First-principles data

- PtGe (C2/m), at 2 GPa: LAK mean density of states in a window of roughly ±0.2 eV centred on EF 0.377 states/eV per atom
- CaNi2GaSi (I4mm): HSE06 mean density of states in a window of roughly ±0.2 eV centred on EF 0.425 states/eV per atom, polycrystalline shear modulus in the Voigt-Reuss-Hill approximation 36.15 GPa, aggregate Young's modulus Y (VRH) 95.46 GPa, C11 158.9 GPa, C12 25.15 GPa, C13 77.35 GPa
- cubic Ba2IrNiO6 (Fm-3m), (001) plane strained biaxially by +3%, remaining dimensions unchanged: PBEsol (remark: doubtful: two programs disagree under PBEsol) mean density of states in a window of roughly ±0.2 eV centred on EF 0.376 states/eV per atom, ΔE vs. the undeformed cell 20.96 meV per atom, half-trace of the in-plane stress tensor (compression negative) 7.925 GPa
- NiAs-type AlP (P63/mmc): PBEsol mean density of states in a window of roughly ±0.2 eV centred on EF 0.181 states/eV per atom, average band velocity magnitude at EF 5.724 10⁵ m/s
- cubic RuCu2Al (F-43m): AM05 mean density of states in a window of roughly ±0.2 eV centred on EF 0.387 states/eV per atom, average band velocity magnitude at EF 4.895 10⁵ m/s
- tetragonal Ta4Mo (I4/m): HSEsol mean density of states in a window of roughly ±0.2 eV centred on EF 0.801 states/eV per atom
- W2Cr3Mo (Amm2): optB88-vdW mean density of states in a window of roughly ±0.2 eV centred on EF 0.687 states/eV per atom
- tetragonal CuGeAs2 (I-42d): HSE06 mean density of states in a window of roughly ±0.2 eV centred on EF 0.413 states/eV per atom
- face-centered cubic Ag, biaxial ε∥ = +1.5%, (110) plane: PBEsol mean density of states in a window of roughly ±0.2 eV centred on EF 0.266 states/eV per atom, average band velocity magnitude at EF 14.10 10⁵ m/s, Drude plasma energy ħω_p averaged over directions 9.147 eV, direction-averaged resistivity scaling figure of merit (ρ0λ) 8.426 10⁻¹⁶ Ω m², ΔE vs. the undeformed cell 3.923 meV per atom, half-trace of the in-plane stress tensor (compression negative) 2.633 GPa [measured: unstrained Ag (Fm-3m): plasma energy 9.01 eV (Drude fit by eye to infrared optical constants)]
- rhombohedral Co3NiSi4 (R3): r2SCAN mean density of states in a window of roughly ±0.2 eV centred on EF 0.381 states/eV per atom
- hexagonal InSn (P63/mmc): HSE06 mean density of states in a window of roughly ±0.2 eV centred on EF 0.419 states/eV per atom
- Zr2Ti2GeSi (P4mm), +2% biaxial strain in the (001) plane, other dimensions held: HSE06 mean density of states in a window of roughly ±0.2 eV centred on EF 0.651 states/eV per atom, ΔE vs. the undeformed cell 12.68 meV per atom, half-trace of the in-plane stress tensor (compression negative) 5.383 GPa
- Y3Rh2Ag (P4/mmm): vdW-DF2 mean density of states in a window of roughly ±0.2 eV centred on EF 0.675 states/eV per atom
- Mg2AuRh (P4/mmm): HSE06 mean density of states in a window of roughly ±0.2 eV centred on EF 0.194 states/eV per atom
- TiCu7 (Fm-3m): WC mean density of states in a window of roughly ±0.2 eV centred on EF 0.721 states/eV per atom, DOS spin polarization near EF 53.12 %, largest local magnetic moment (spin contribution) 0.474 μB
- orthorhombic ScHfB4 (Immm): r2SCAN mean density of states in a window of roughly ±0.2 eV centred on EF 0.185 states/eV per atom, Drude plasma energy ħω_p averaged over directions 5.450 eV, direction-averaged resistivity scaling figure of merit (ρ0λ) 12.94 10⁻¹⁶ Ω m²
- tetragonal Sc2CuGa (P4/mmm): HSE06 mean density of states in a window of roughly ±0.2 eV centred on EF 0.573 states/eV per atom
- D03 Fe3Ge, +2.4% uniaxial deformation along [111], cell otherwise fixed: PBEsol mean density of states in a window of roughly ±0.2 eV centred on EF 0.781 states/eV per atom, average band velocity magnitude at EF 2.767 10⁵ m/s, DOS spin polarization near EF -20.20 %, largest local magnetic moment (spin contribution) 2.584 μB, ΔE vs. the undeformed cell 7.987 meV per atom, σ (uniaxial, tension positive) 8.902 GPa [measured: unstrained Fe3Ge (Pm-3m): ordered moment 2.2 μB (for Fe, magnetization and Mossbauer spectroscopy)]
- PdNi5 (P-6m2): AM05+SOC mean density of states in a window of roughly ±0.2 eV centred on EF 2.030 states/eV per atom, largest local magnetic moment (spin contribution) 0.698 μB, largest orbital moment magnitude on any atom 0.060 μB
- hexagonal CaMgGe (P63/mmc): HISS mean density of states in a window of roughly ±0.2 eV centred on EF 0.062 states/eV per atom, polycrystalline shear modulus in the Voigt-Reuss-Hill approximation 35.05 GPa, aggregate Young's modulus Y (VRH) 82.70 GPa, C11 118.1 GPa, C12 37.15 GPa, C13 24.58 GPa
- tetragonal YMn2Si2 (I4/mmm), using the ScMn2Si2 cell parameters: mBEEF mean density of states in a window of roughly ±0.2 eV centred on EF 0.513 states/eV per atom, DOS spin polarization near EF -33.04 %, largest local magnetic moment (spin contribution) 2.314 μB [measured: unstrained YMn2Si2 (I4/mmm): ordered moment 2.4 μB (for Mn)]
- Sc5Co4Pt (P4/mmm): HSE06 mean density of states in a window of roughly ±0.2 eV centred on EF 0.351 states/eV per atom, DOS spin polarization near EF 6.87 %, polycrystalline shear modulus in the Voigt-Reuss-Hill approximation 68.93 GPa, aggregate Young's modulus Y (VRH) 164.8 GPa, C11 177.5 GPa, C12 45.82 GPa
- tetragonal Y3Hg2Ga (P4/mmm), using the Y3Au2Ga cell parameters: HSE12s mean density of states in a window of roughly ±0.2 eV centred on EF 0.559 states/eV per atom
- cubic Ti2PdAg (Fm-3m), using the Sc2PdAg cell parameters: LDA mean density of states in a window of roughly ±0.2 eV centred on EF 1.805 states/eV per atom, average band velocity magnitude at EF 2.115 10⁵ m/s, DOS spin polarization near EF 3.27 %, largest local magnetic moment (spin contribution) 0.056 μB